Computed values

formula & space group & functional & remark & result & lab value \\
\hline
tetragonal Er5Tl3(102) surface & I4/mcm, tetragonal & r2SCAN+rVV10 & - & work function 3.7 eV & - \\
tetragonal Ag8Al7RhTe16 & I-4, tetragonal & HSEsol & - & magnetic moment per atom 0.1 Bohr magnetons per atom & - \\
monoclinic K2Cu(C2H3O2N3)2·4H2O & P2_1/c, monoclinic & r2SCAN meta-GGA & the magnetic order is undecided & maximum magnetic moment on an individual atom 0.65 μB; saturation magnetisation μ_0M_s 0.03 T; energy gain of the FM state over the most stable alternative spin configuration 0.0 meV per magnetic atom & - \\
tetragonal Mo2NiP & I-42m, tetragonal & r2SCAN meta-GGA & - & K0 237 GPa & - \\
zircon-type lutetium orthophosphate & I4_1/amd, tetragonal & r2SCAN meta-GGA & - & average volume per atom 11 A^3/atom & volume 11.45 Å³/atom (diffraction) \\
hexagonal Sc7CrB16 & P6/mmm, hexagonal & DFT (PBEsol) & - & mass density 3.96 g/cm3; E_hull (compound itself excluded from the hull) 11 meV/atom; DOS at the Fermi level 0.23 per eV per atom & - \\
rhombohedral silver chromium disulfide & R3m, rhombohedral & r2SCAN meta-GGA & - & calculated VBM–CBM gap 1.5 eV & - \\
triclinic BiZn4Cr3(P2O7)4 & P1, triclinic & r2SCAN+U & - & K0 82 GPa & - \\
cubic SmCu4Ag(111) surface & F-43m, cubic & the study of adsorption in HSE06+D4 (starting from r2SCAN's structures) & - & adsorption energy of sulfur from HSE06 with the D4 dispersion correction -3.10 eV & - \\
tetragonal Ca3LaPd4 & P4/mmm, tetragonal & r2SCAN meta-GGA & - & K0 61 GPa & - \\
tetragonal Ti3NbIr2 & P4mm, tetragonal & r2SCAN meta-GGA & - & heat of formation -0.7 eV/atom & - \\
orthorhombic Ti4CuO2 & Cmcm, orthorhombic & r2SCAN meta-GGA & - & magnetic moment per atom 0.0 Bohr magnetons per atom & - \\